Simulation summary

monoclinic Ge2SSe(010) slab in Cm, t_film = 9.6 Å by HSEsol → calculated energy band gap 0.9 eV; vs experiment: bulk Ge2SSe (alloy, Pnma): band gap 1.28 eV (optical absorption)
orthorhombic AlGa2Sb3(100) slab in Imm2, t_film = 6.5 Å by GGA-PBEsol → surface energy 0.6 J/m2
BaSrTi2O6 in Fm-3m by rigid-ion Morse (force field) → atomic volume 12 A^3/atom
monoclinic Cd4SeTe3 in Pm by PET-OMAD-S (machine-learned potential) → atomic volume 33 A^3/atom
cubic AlB3P4 in P-43m, neutral P(i), 32 atoms per supercell by PBE+D2 → net magnetic moment of the simulation cell (spin only) 0.995 μB, maximum spin magnetic moment on a single atom 0.115 μB
rhombohedral SnGeSi14 in R3 by GGA-PBEsol → formation energy per atom 0.1 eV per atom
rhombohedral GaInN2(11-20) slab in R3m, t_film = 8.5 Å by vdW-DF-cx → IP 5.2 eV
HgZnS2 in P63mc, (10-10) surface, 6.8 Å film by r2SCAN meta-GGA → IP 5.7 eV
trigonal Ge2SbGaTe5 in P3m1, neutral V(Ge) (site 1 of 2), 36 atoms per supercell by r2SCAN meta-GGA (remark: doubtful) → DOS within ~0.4 eV of EF 0.366 states/eV per atom
VMoGe4 in P21/m, (100) surface, 6.3 Å film by GGA-PBE (remark: doubtful: it includes the strain energy of another functional's geometry) → surface energy 1.6 J/m2
4Hc-TaSe2 in P63mc, sheet, 1 layer by rev-vdW-DF2 → DOS within ~0.2 eV of EF 0.809 states/eV per atom
rock-salt YBi in Fm-3m by r2SCAN meta-GGA → Poisson's ratio (Voigt–Reuss–Hill average) 0.244, polycrystalline longitudinal sound velocity 3.697 km/s, aggregate shear-wave velocity VS 2.152 km/s, elastic Debye temperature θD 224.9 K
rhombohedral Bi2Te2S in R-3m by r2SCAN+rVV10 → calculated lowest direct bandgap 0.291 eV; vs experiment: band gap 0.22 eV (polycrystal, from the Seebeck coefficient against temperature)
hexagonal CrSr3N3(0001) slab in P63/m, t_film = 5.3 Å by GGA-PBE (remark: doubtful) → ⟨dNN⟩ 2.089 angstrom, height difference between the highest and lowest nuclei in the film 2.591 angstrom, min. internuclear distance 1.729 angstrom
Al3GaP4 in P-43m by PET-MAD-S 1.6 (machine-learned potential) → maximum zone-centre vibrational frequency of the computational cell 431.0 cm-1, enthalpy of mixing ΔH_mix from the F-43m end members AlP and GaP 0.507 meV atom⁻¹
orthorhombic NiPdGe2(100) slab in Pmn21, t_film = 5.3 Å by GGA-PBEsol → ⟨dNN⟩ 2.354 angstrom, height difference between the highest and lowest nuclei in the film 3.551 angstrom, min. internuclear distance 2.296 angstrom